Computed values

InSeCl [Pmmn] by MACE-MPA-0+D3(BJ) (machine-learned potential) → volume 26 Å³ per atom
Ag1 Ta1 [P4/mmm, no. 123] by DFT (LDA) → volume 16 Å³ per atom
ordered Sn$_{0.5}$Ge$_{0.5}$Se$_{0.25}$S$_{0.25}$Te$_{0.5}$ [Pm, no. 6], pressure: 2 GPa by DFT-r2SCAN → volume 26 Å³ per atom
Ga1 Mo6 Sn1 [P4/mmm, no. 123] by rMS-RPBEl → volume 16 Å³ per atom
ordered HgSe$_{0.4}$Te$_{0.6}$ [Immm, no. 71] by PET-OMat-S (machine-learned potential) → volume 27 Å³ per atom
Lu2 Na1 Nb1 O6 [R3, no. 146], R3-ordered, unlike-pair fraction 25% by DFT-PBEsol → volume 13 Å³ per atom
Ba2LaCoO6 [Fm-3m], -1% biaxial strain in the (001) plane by PET-OMat-S (machine-learned potential) → volume 15 Å³ per atom
La6CoSn2 [P-62m], +1.5% biaxial strain in the (0001) plane by r2SCAN+rVV10 → volume 31 Å³ per atom
Co3 Hf2 Y2 [R$\bar{3}$m, no. 166] by DFT-r2SCAN → volume 20 Å³ per atom
V4Al [Fmmm] by PET-OMat-S (machine-learned potential) → volume 14 Å³ per atom
Ag2CdGeTe4 [I-42m] by PET-OMAD-S (machine-learned potential) → volume 31 Å³ per atom
Co4 Mn3 Sn1 [P4/mmm, no. 123] by DFT-r2SCAN → volume 12 Å³ per atom
SrZrO3 [Pnma], +3% biaxial strain in the (100) plane by DFT-r2SCAN → volume 14 Å³ per atom [measured: unstrained SrZrO3 (Pnma): volume 13.79 Å³/atom (diffraction)]
ordered Sc$_{0.5}$Ga$_{0.25}$Al$_{0.25}$N [I$\bar{4}$, no. 82], uniaxial strain ε = -3% along [110] by DFT-PBEsol → volume 12 Å³ per atom
Au1 Co1 Sn6 [R$\bar{3}$, no. 148] by DFT-HSE06 → volume 24 Å³ per atom
B13 P2 [R$\bar{3}$m, no. 166] by DFT-PBEsol → volume 9 Å³ per atom
W2Mo8AlNi [P-1] by EAM (force field) → volume 16 Å³ per atom
Mo5 Pd1 [P4/mmm, no. 123] by DFT-PBEsol → volume 15 Å³ per atom
Br3 F1 H2 Y2 [P3m1, no. 156] by HSE06+D3 → volume 20 Å³ per atom
C1 N1 Nb1 W1 [P3m1, no. 156] by DFT-PBEsol → volume 11 Å³ per atom
Cd1 Se1 Sn1 Te1 [P4/mmm, no. 123], pressure: 3 GPa by CHGNet 0.3.0 (machine-learned potential) → volume 27 Å³ per atom
InGaB2N4 [I-42m] by DFT-r2SCAN → volume 9 Å³ per atom
NpSb2 [P4/nmm] by PET-OMat-S (machine-learned potential) (remark: not the ground state) → volume 27 Å³ per atom
SnO$_2$ (tin dioxide) [R$\bar{3}$m, no. 166] by rev-vdW-DF2 → volume 13 Å³ per atom [measured: SnO2 (P42/mnm): volume 11.92 Å³/atom (diffraction)]
ordered Nb$_{0.5}$Ta$_{0.5}$TiO$_4$ [C222, no. 21] by MACE-MPA-0 (machine-learned potential) → volume 12 Å³ per atom
C2 Hf3 [P$\bar{3}$m1, no. 164] by r2SCAN+SOC → volume 15 Å³ per atom
NbCo4Ti5 [P4/mmm], at 6 GPa by DFT-r2SCAN → volume 14 Å³ per atom
Cs$_4$TiO$_4$ (cesium orthotitanate) [C2/m, no. 12] by MACE-MPA-0 (machine-learned potential) (remark: doubtful: it relaxed to a cell whose proportions differ from the given one's by over 8%) → volume 28 Å³ per atom
Cu2 S4 Si1 Sr1 [P$\bar{4}$2c, no. 112], pressure: 6 GPa by DFT-r2SCAN → volume 20 Å³ per atom
Co1 Cu2 Sc3 [P4/mmm, no. 123] by PET-OMat-S (machine-learned potential) → volume 17 Å³ per atom
Rb2GeSb2 [Ibam] by SevenNet-0+D3(BJ) (machine-learned potential) → volume 39 Å³ per atom
FeCu2Al4 [R3m] by DFT-PBEsol → volume 14 Å³ per atom